First-principles data

crystal, space group, system, method, result, measured
ordered Sr₀.₅Ca₀.₅, P4/mmm, -, GGA-PBEsol, lattice constant a 4.045 Å; lattice constant c 5.628 Å; density 2.303 g/cm³; mean distance to the nearest neighbour 4.012 Å, -
ordered Ga₀.₆Al₀.₄Sb, R3m, uniaxial [1-100] strain of +1.5%, GGA-PBEsol, lattice constant a 4.383 Å; lattice constant c 52.96 Å; density 4.977 g/cm³; mean distance to the nearest neighbour 2.655 Å; shortest distance from Sb to its first shell of neighbours 2.645 Å; longest distance from Sb to its first shell of neighbours 2.675 Å, -
alpha-Li₂O, -, -, r2SCAN meta-GGA, lattice constant a 4.573 Å; density 2.076 g/cm³; mean distance to the nearest neighbour 1.980 Å; shortest distance from Li to its first shell of neighbours 1.980 Å; longest distance from Li to its first shell of neighbours 1.980 Å, "a = 4.611 Å (anti-fluorite, 298 K), density 2.02 g/cm³"
Ti₃CoPd₂Ge₃, Amm2, uniaxial [001] strain of -1%, GGA-PBE, lattice constant a 3.758 Å; lattice constant b 11.47 Å; lattice constant c 6.317 Å; density 7.725 g/cm³; mean distance to the nearest neighbour 2.491 Å; shortest distance from Ti to its first shell of neighbours 2.651 Å, -
Bi2RuFeO6, R3, -, GGA-PBEsol, lattice constant a 5.619 Å; lattice constant c 13.31 Å; density 9.179 g/cm³; mean distance to the nearest neighbour 2.072 Å, -
delta-NbNi₃, -, +1.2% isotropic strain within the (010) plane, r2SCAN meta-GGA, lattice constant a 4.267 Å; lattice constant b 5.019 Å; lattice constant c 4.565 Å; density 9.138 g/cm³; mean distance to the nearest neighbour 2.507 Å; shortest distance from Ni to its first shell of neighbours 2.504 Å, "NbNi3 (Pmmn): a = 4.25, b = 5.11, c = 4.54 Å (diffraction, on the paper's own axes)"
La₂CuAl, P4/mmm, uniaxial [001] strain of -1.5%, GGA-PBE, lattice constant a 3.689 Å; lattice constant c 7.616 Å; density 5.903 g/cm³; mean distance to the nearest neighbour 3.210 Å; shortest distance from La to its first shell of neighbours 3.190 Å; longest distance from La to its first shell of neighbours 3.944 Å, -
CsCuO₂, Cmcm, +1.5% isotropic strain within the (001) plane, GGA-PBEsol, lattice constant a 5.339 Å; lattice constant b 12.17 Å; lattice constant c 5.433 Å; density 4.300 g/cm³; mean distance to the nearest neighbour 2.107 Å; shortest distance from O to its first shell of neighbours 1.827 Å, "CsCuO2 (Cmcm): a = 5.22, b = 12.19, c = 5.43 Å (diffraction, on the paper's own axes)"
La₂FeAlO₆, R-3, +3% isotropic strain within the (0001) plane, GGA-PBEsol, lattice constant a 5.524 Å; lattice constant c 12.72 Å; density 6.765 g/cm³; mean distance to the nearest neighbour 2.036 Å; shortest distance from La to its first shell of neighbours 2.476 Å; longest distance from La to its first shell of neighbours 3.048 Å, -
ordered In₀.₄Al₀.₆As, R3m, -, DFT-LDA, lattice constant a 4.095 Å; lattice constant c 50.23 Å; density 4.680 g/cm³; mean distance to the nearest neighbour 2.479 Å; shortest distance from Al to its first shell of neighbours 2.427 Å; longest distance from Al to its first shell of neighbours 2.484 Å, -
BaScCo2O5, P4/nmm, -, PBE+U, lattice constant a 5.449 Å; lattice constant c 7.397 Å, -
HfZrSi2S8, Pmm2, at 7.5 GPa, GGA-PBEsol, lattice constant a 3.326 Å; lattice constant b 4.717 Å; lattice constant c 13.47 Å; density 4.575 g/cm³; mean distance to the nearest neighbour 2.315 Å; mean distance from the S site to its 2 nearest neighbours 2.335 Å, -
PdNiSi, P-62m, -, DFT-LDA, lattice constant a 6.031 Å; lattice constant c 3.425 Å; density 8.920 g/cm³; mean distance to the nearest neighbour 2.332 Å, -
ordered TiSi₀.₇₅Ge₀.₂₅, Fmmm, uniaxial [001] strain of +2.4%, r2SCAN meta-GGA, lattice constant a 7.257 Å; lattice constant b 7.521 Å; lattice constant c 8.799 Å; density 4.818 g/cm³; mean distance to the nearest neighbour 2.613 Å; shortest distance from Ge to its first shell of neighbours 2.613 Å, -
ordered Mg₀.₅Cd₀.₅Se, P3m1, -, GGA-PBEsol, lattice constant a 4.263 Å; lattice constant c 6.900 Å; density 4.506 g/cm³; mean distance to the nearest neighbour 2.591 Å, -
In₈N₅P₃, P3m1, -1.5% isotropic strain within the (0001) plane, GGA-PBE, lattice constant a 3.739 Å; lattice constant c 25.21 Å; density 5.884 g/cm³; mean distance to the nearest neighbour 2.279 Å; shortest distance from In to its first shell of neighbours 2.164 Å; longest distance from In to its first shell of neighbours 2.530 Å, -